Computed values

According to r2SCAN+SOC, Ti substituting for Zr (Ti_Zr) in scandium zirconium nitride Sc2ZrN3 in P-3m1 (sublattice concentration 1/4) has an electronic DOS in a window of about ±0.4 eV centered on the Fermi energy of 0.193 states/eV per atom.
At the r2SCAN level, Zr substituting for Sc (Zr_Sc) in scandium vanadium oxide Sc3VO6 in R-3 (with 8.33% zirconium) shows an a-axis lattice constant of 8.846 Å, a lattice parameter c of 10.27 Å, a mean dopant-site bond length (CN = 6) of 2.108 Å and a volumetric strain based on volume per atom of 1.027 %.
At the HSE06 level, Sb substituting for Bi in Cs2AuBi in Cmcm (1 in 8) (remark: doubtful: it includes the strain energy of another functional's geometry) shows a substitutional energy of -0.29 eV.
According to r2SCAN, the Cu-Ag-Zn compound Cu2AgZn4 in C2/m has an electronic DOS in a window of about ±0.4 eV centered on the Fermi energy of 0.233 states/eV per atom.
According to PBEsol, the (11-20) surface of SrPb2Te3 in P-3m1 (11.5 Å film) has an electron affinity (EA) of 3.52 eV.
At the r2SCAN level, inverse perovskite Ba3PbO in Pm-3m shows an a-axis lattice constant of 5.486 Å, a D_calc of 6.388 g/cm^3, an avg. NN distance rNN of 2.970 Å and an avg. distance from Pb to its 12 NNs of 3.879 Å. Experiment gives it a = 5.459 Å (diffraction).
At the PBEsol+DMFT level, LaCo2SiP in I4mm shows a calculated band gap of 0.00 eV.
According to HSE06, Cs substituting for Rb in RbAgC2 in P4/mmm (1 in 8) (remark: doubtful: it includes the strain energy of another functional's geometry) has a substitutional energy of 0.02 eV.
At the PBEsol+DMFT level, MnSe (manganese(II) selenide) in P6_3mc (remark: not the ground state) shows a largest screened d-shell local moment in the paramagnetic phase of 4.827 Bohr magnetons and a largest instantaneous d-shell moment m_inst of 4.845 Bohr magnetons.
According to HISS, the (010) surface of sodium gold cobalt oxide Na2AuCoO4 in Amm2 (slab thickness = 9.0 Å) (remark: not the ground state) has an electron affinity (EA) of 2.95 eV.
At the vdW-DF level, a sheet of titanium manganese selenide TiMnSe4 in C2/m (1-layer) shows a magnetic moment per atom of 0.49 Bohr magnetons per atom.
According to r2SCAN, Ag substituting for Ca in CaMgVO4F in C2/c (1 in 4) has a total magnetic moment per cell of 1 Bohr magnetons and a largest on-site spin moment of 0.481 Bohr magnetons.
According to r2SCAN, a (100) film of Mn-Hg compound Mn2Hg5 (thickness of about 10 Å, with substitution of the outermost Hg by Ag) has an electronic DOS in a window of about ±0.2 eV centered on the Fermi energy of 0.471 states/eV per atom, a DOS spin polarization near EF of -12.73 % and a largest on-site spin moment of 4.124 Bohr magnetons.
At the r2SCAN level, C substituting for N (C_N) (site 1 of 7) in zirconium titanium chromium nitride Zr2Ti2Cr3N7 in R3m (with 4.76% carbon) shows an a-axis lattice constant of 3.069 Å, a lattice parameter c of 51.61 Å, a mean dopant-site bond length (CN = 6) of 2.151 Å and a volumetric strain based on volume per atom of 0.323 %.
At the PBEsol+DMFT level, δ′-dititanium nitride in I4_1/amd shows a largest screened d-shell local moment in the paramagnetic phase of 0.056 Bohr magnetons and a largest instantaneous d-shell moment m_inst of 1.558 Bohr magnetons.
At the r2SCAN level, N substituting for C (N_C) (site 3 of 4) in hafnium titanium niobium carbide Hf2Ti3Nb3C4 in P3m1 (sublattice concentration 1/16) shows an electronic DOS in a window of about ±0.4 eV centered on the Fermi energy of 0.637 states/eV per atom.
According to HSE06, the (100) surface of tin mercury sulfide SnHgS2 in P-1 (slab thickness = 7.5 Å) has a calculated band gap of 0.00 eV.
At the r2SCAN level, a neutral Si vacancy in Ni5Si3 in P63/mcm (32-atom cell, Ni-rich) shows a formation energy of 0.49 eV.
According to HSE03, the (001) surface of Sc-Au compound ScAu4 in I4/m (slab thickness = 8.1 Å) has an electronic DOS in a window of about ±0.2 eV centered on the Fermi energy of 0.490 states/eV per atom.
At the OFR2 level, the calcium chromium boride CaCr2B6 in Immm shows a volume per atom of 9.1 A^3/atom.
According to r2SCAN+rVV10, the calcium lanthanum cobalt germanide CaLaCo4Ge4 in P4/mmm (remark: doubtful: it includes the strain energy of another functional's geometry) has a formation enthalpy of -0.47 eV per atom.
At the HSE06 level, the (100) surface of TiGeO4 in I-4m2 (7.4 Å film) shows a calculated band gap of 4.82 eV.
At the HSE06 level, the Co-Pd-Ni compound Co2PdNi in I-4m2 shows a calculated band gap of 0.00 eV.
According to HSE06, Ta substituting for Ca (Ta_Ca) in scheelite-type calcium molybdenum oxide in I4_1/a (sublattice concentration 1/4) has a calculated largest Eg near the Fermi energy of 1.853 eV, a calculated energy of the lowest unoccupied state relative to the highest occupied state of 0.691 eV, a total magnetic moment per cell of 2.991 Bohr magnetons and a largest on-site spin moment of 0.837 Bohr magnetons. When undoped CaMoO4 (tetragonal scheelite, I41/a) is measured, the band gap is 4.5 eV (single crystal, optical absorption).